Calculated properties

| crystal | space group | case | theory | remark | result | expt. |
|---|---|---|---|---|---|---|
| beta-germanium(IV) nitride | P63/m | under biaxial strain of -3% in the (10-10) plane | evGW0@r2SCAN | - | calculated direct band gap 4.429 eV | - |
| Al4Pt4VTa3 | P-43m | - | PET-OMat-S (machine-learned potential) | - | Voigt–Reuss–Hill shear modulus 69.68 GPa; Young's modulus (Voigt–Reuss–Hill average) 184.2 GPa; highest zone-center phonon frequency of the computed cell 328.7 cm⁻¹; mixing energy relative to TaPtAl and VPtAl in the F-43m structure 4.379 meV atom⁻¹; Hill-averaged Poisson ratio 0.322; longitudinal sound velocity vl (polycrystalline) 4.852 km/s | - |
| Mn2Ge | P63/mmc | under +4.5% shear between [0001] and [11-20] | hybrid DFT (HSE06) | - | calculated Eg 0.00 eV | - |
| Li2TlGaTe4 | I-4 | - | r2SCAN+D3(BJ) | - | atomic volume 31.4 Å³/atom | - |
| SnAg2STeSe | Cc | - | HISS | - | calculated Eg 1.23 eV | - |
| La3CAs | Pm-3m | fixed La3CSb cell | hybrid DFT (HSE06) | - | DOS within ~0.2 eV of EF 0.605 states/eV per atom | - |
| PtWTa6 | I4/mmm | - | DFT (r2SCAN) | - | ΔHf -0.22 eV/atom | - |
| ScTiRh | P4/nmm | - | PET-OMAD-S (machine-learned potential) | without LO-TO splitting | highest-frequency Γ mode without LO–TO splitting 299 cm⁻¹ | - |
| AuIr5Cr2 | I4/mmm | - | DFT (PBEsol) | - | magnetization M 0.41 μB/atom | - |
| NiRh2Ta | P4/mmm | - | hybrid DFT (HSE06) | - | DOS within ~0.2 eV of EF 0.695 states/eV per atom; average band velocity magnitude at EF 3.310 10⁵ m/s | - |
| Tl2HSeBr | P21/m | +1.2% biaxial strain in the (001) plane | DFT (PBEsol) | - | lowest optical-branch frequency at the BZ center (negative for an imaginary mode) 18.85 cm⁻¹; average ε∞ 7.684; n_avg (long-wavelength limit, mean over directions) 2.772 | - |
| V2NbHfC4 | Pmm2 | - | DFT (r2SCAN) | - | atomic volume 10.4 Å³/atom | - |
| RhMn3 | Pm-3m | under biaxial strain of +2.25% in the (001) plane | AM05 | doubtful: the cells may be in different spin or electronic states, so their differences needn't come from the stated change; without LO-TO splitting | highest-frequency Γ mode without LO–TO splitting 218 cm⁻¹ | - |
| rock salt yttrium mononitride | Fm-3m | - | DFT (r2SCAN) | - | unit-cell parameter a 4.896 angstrom; density ρ 5.825 g/cm^3; average nearest-neighbor distance 2.448 angstrom; mean interatomic distance between nitrogen and its 6 nearest neighbouring atoms 2.448 angstrom | a = 4.894 Å (B1), density = 5.89 g/cm³ (X-ray density) |
| RbBrF2 | P63/mmc | - | DFT (PBEsol) | - | average ε∞ 2.176; n_avg (long-wavelength limit, mean over directions) 1.475; ne − no 0.196 | - |
| AlHgSBr | Cm | - | DFT (PBEsol) | - | atomic volume 28.1 Å³/atom | - |
| Ag2CaGe | R-3m | - | DFT (PBEsol) | - | stiffness matrix element C13 31.08 GPa; stiffness matrix element C33 30.26 GPa; stiffness matrix element C44 17.74 GPa; Drude plasma energy ħω_p averaged over directions 4.322 eV; ωp (basal plane) 4.793 eV; c-axis Drude plasma frequency 3.176 eV | - |
| Zn2CdMgTe2S2 | P2 | - | LMBJ | doubtful | directional harmonic mean hole mass ⟨1/mh*⟩⁻¹ 0.461 mₑ | - |
| Al2Cu2SeS3 | C2 | uniaxial [010] strain of +1% | hybrid DFT (HSE06) | without LO-TO splitting | highest-frequency Γ mode without LO–TO splitting 437 cm⁻¹ | - |
| CuRuHfMg | F-43m | - | DFT (r2SCAN) | - | ΔHf -0.25 eV/atom | - |
| MgBaTe2 | P4/mmm | - | LMBJ | - | calculated Eg 0.47 eV | - |
| ReCaF6 | R-3 | - | DFT (PBEsol) | - | magnetization M 0.38 μB/atom | - |
| Nb2O5 | C2/m | +3% uniaxial strain along [001] | PET-MAD-S 1.6 (machine-learned potential) | - | atomic volume 17.7 Å³/atom | unstrained Nb2O5 (C2/m): volume = 14.64 Å³/atom (diffraction) |
| lutetium trifluoride | P-3m1 | - | B1WC | - | calculated Eg 8.95 eV | - |
| Ir3MnV2 | P4/mmm | - | WC | - | calculated Eg 0.00 eV | - |
| Fe2Sr2OSe2F2 | I4/mmm | at a pressure of 12 GPa | DFT (PBEsol) | without LO-TO splitting | highest-frequency Γ mode without LO–TO splitting 532 cm⁻¹ | - |
| Sn2ZrN4 | R3m | - | DFT (r2SCAN) | - | lowest optical-branch frequency at the BZ center (negative for an imaginary mode) 90.89 cm⁻¹; direction-averaged lattice contribution to the thermal conductivity at room temperature 20.01 W/(m·K); phonon thermal conductivity perpendicular to the c-axis at room temperature 20.05 W/(m·K); lattice thermal conductivity parallel to c (300 K) 19.91 W/(m·K); mean phonon thermal conductivity κph at room temperature, excluding phonon-isotope scattering 20.49 W/(m·K) | - |
| Pt4LaBa | F-43m | - | DFT (PBEsol) | without LO-TO splitting | highest-frequency Γ mode without LO–TO splitting 194 cm⁻¹ | - |
| niobium disilicide | Cmcm | - | r2SCAN+D3(BJ) | - | calculated Eg 0.00 eV | NbSi2 (phase not stated): band gap = 0 eV (metallic, no gap) |
| SnNiGe | F-43m | - | DFT (r2SCAN) | - | atomic volume 17.7 Å³/atom | - |
| ZnPb2O3 | Immm | - | hybrid DFT (HSE06) | - | atomic volume 15.6 Å³/atom | - |
| Al2In2PAs3 | Cm | - | DFT (PBEsol) | without LO-TO splitting | highest-frequency Γ mode without LO–TO splitting 388 cm⁻¹ | - |